| Formula | Symmetry | Method | Result | measured |
|---|---|---|---|---|
| pyrite-type RhSe2 | - | r2SCAN+D3 | average volume per atom 18.2 Å3/atom | volume 17.84 Å³/atom (diffraction) |
| ScNi3 (01-15) | R-3m, No. 166 | r2SCAN | surface energy per unit area 2.17 J m⁻² | - |
| Ti12O23 | C2/m, No. 12 | PBEsol | net magnetic moment μ 0.00 μB per atom | - |
| Sn3VMo3SbO16 | Pm, No. 6 | r2SCAN | calculated bandgap 2.47 eV | - |
| Ba17Ti14O44(O2) | Immm, No. 71 | r2SCAN+U+rVV10 | ΔHf -3.34 eV atom⁻¹ | - |
| Rh2HfGa | I4/mmm, No. 139 | r2SCAN | crystallographic density Dx 12.33 g/cm^3; E_compound − E_competing phases -78 meV/atom; cohesive energy 6.00 eV atom⁻¹; density of states at the Fermi energy 0.24 per eV per atom | - |
| Li2MgSiS4 | Pmn2_1, No. 31 | r2SCAN | net magnetic moment μ 0.00 μB per atom | - |
| NaAgMgSnO4 | P2_1/c, No. 14 | r2SCAN+rVV10 | net magnetic moment μ 0.00 μB per atom | - |
| HfSeS | P3m1, No. 156 | HSE06 | calculated smallest direct gap 2.48 eV; calculated fundamental gap including spin–orbit effects 1.37 eV | - |
| Ta2CSe | R-3m, No. 166 | r2SCAN | area fraction of the dominant facet family in the Wulff shape 95 %; degree of flatness of the equilibrium particle shape 33.49; elongation ratio of the Wulff shape 1; sphericity Ψ of the equilibrium particle shape 0.22 | - |
| Zr3SiC2 (10-10) | P6_3/mmc, No. 194 | r2SCAN | surface energy per unit area 1.84 J m⁻² | - |
| Mo2CCl2 | P-3m1 | r2SCAN+rVV10 | net magnetic moment μ 0.00 μB per atom | - |